crystal & symmetry & system & functional & remark & result & experimental value \\
\hline
PdSiGe & I-4m2, No. 119 & fixed PdPtGe cell & rVV10 & - & density of states within about 0.2 eV of the Fermi level 0.444 states/eV per atom; mean Fermi velocity 6.020 10⁵ m/s & - \\
ZrHfCSi & P4/mmm, No. 123 & - & PBE & doubtful: it includes the strain energy of another functional's geometry & formation energy -0.40 eV/atom & - \\
Li8TeO3 & Pm-3m & - & PBEsol & - & density 2.795 g/cm³; mean distance to the nearest neighbour 2.195 Å; lattice constant a 5.159 Å; mean distance from O to its 8 nearest neighbours 2.173 Å; mean distance from Te to its 8 nearest neighbours 2.444 Å & - \\
Mg$_{2}$PI & R-3m, No. 166 & - & BLYP+D3(BJ) & - & lowest optical phonon at the zone centre (negative if imaginary) 38.14 cm⁻¹ & - \\
Zr2CP & P-3m1 & - & PET-OMat-S (machine-learned potential) & - & shear modulus (Hill average) 83.41 GPa; Young's modulus (Hill average) 213.4 GPa; elastic constant C11 276.9 GPa; elastic constant C12 90.70 GPa; elastic constant C13 120.3 GPa; elastic constant C33 232.6 GPa & - \\
LaIn3 & Pm-3m & - & vdW-DF-C09 & doubtful & mean Fermi velocity 6.906 10⁵ m/s & - \\
Mg$_{4}$NaK$_{3}$Sb$_{4}$ & I4mm, No. 107 & - & PET-OMAD-S (machine-learned potential) & - & bulk modulus 24 GPa & - \\
Mg$_{2}$SrAs$_{2}$ & P-3m1, No. 164 & - & GW (G0W0 from PBE) & - & calculated band gap 1.94 eV & - \\
white tin (Sn) & - & - & PBEsol & - & density of states within about 0.2 eV of the Fermi level 0.471 states/eV per atom; mean Fermi velocity 12.85 10⁵ m/s; Drude plasma energy (mean over directions) 9.186 eV; Drude plasma energy (in the basal plane) 9.484 eV; Drude plasma energy (along c) 8.560 eV; resistivity times mean free path, ρλ (mean over directions) 8.215 10⁻¹⁶ Ω m² & - \\
Li$_{2}$CN$_{2}$ & I4/mmm, No. 139 & [001] axis strained uniaxially by -1% & PBEsol & - & bulk modulus 52 GPa & - \\
wurtzite BeS & - & - & GW (G0W0 from PBEsol) & - & calculated band gap 4.98 eV & BeS (F-43m): band gap = 5.5 eV \\
Mo & - & - & PBEsol & - & elastic constant C44 109.8 GPa; Poisson's ratio (Hill average) 0.301; longitudinal speed of sound in a polycrystal 6.599 km/s; transverse speed of sound in a polycrystal 3.523 km/s; elastic Debye temperature 471.3 K & C44 = 109 GPa (bcc, single crystal, 300 K), Poisson's ratio = 0.307, longitudinal speed of sound = 6.25 km/s (polycrystal, 295 K), transverse speed of sound = 3.487 km/s (298 K, quasi-isotropic), Debye temperature = 450 K (compiled low-temperature limit) \\
WTiC & P3m1, No. 156 & - & MACE-MPA-0 (machine-learned potential) & - & formation energy -0.49 eV/atom & - \\
α-ThSi2-type LaSi$_{2}$ & - & fixed SrSi$_{2}$ cell & r2SCAN & without LO-TO splitting & highest zone-center phonon 395 cm-1 & - \\
PdSr$_{2}$O$_{3}$ & Immm, No. 71 & - & PBEsol & - & formation energy -2.16 eV/atom & - \\
fluorite-type PtAl2 & Fm-3m & - & PBEsol & - & density of states within about 0.2 eV of the Fermi level 0.392 states/eV per atom; mean Fermi velocity 9.924 10⁵ m/s; shear modulus (Hill average) 41.78 GPa; Young's modulus (Hill average) 114.0 GPa; elastic constant C11 186.8 GPa; elastic constant C12 116.0 GPa & - \\